AuAgBaS2 (Cmme) by r²SCAN -> calculated lowest direct bandgap 1.12 eV, calculated E_gap with SO coupling 1.02 eV
Ca2AsP (P-6m2) by HSE06 -> calculated lowest direct bandgap 0.77 eV, calculated E_gap with SO coupling 0.71 eV
Fr2RbMoF6 (Fm-3m) by HSE06 -> calculated lowest direct bandgap 3.76 eV
Rb3Ho3ThTe8 (R-3m) by HSE06 (remark: 4f levels left out) -> calculated lowest direct bandgap 1.90 eV
SrRb2As2O6 (C2/m) by r²SCAN -> calculated lowest direct bandgap 4.19 eV
NaCs5As2 (P63/mmc) by HSE06 -> calculated lowest direct bandgap 0.83 eV, calculated E_gap with SO coupling 0.49 eV
CdRbB3O6 (C2/c) by HSE06 -> calculated lowest direct bandgap 5.58 eV, calculated E_gap with SO coupling 5.51 eV
brannerite-type manganese(II) metavanadate (C2/m) by r2SCAN+U -> calculated lowest direct bandgap 1.44 eV; vs experiment: smallest direct gap = 1.44 eV (powder, diffuse reflectance)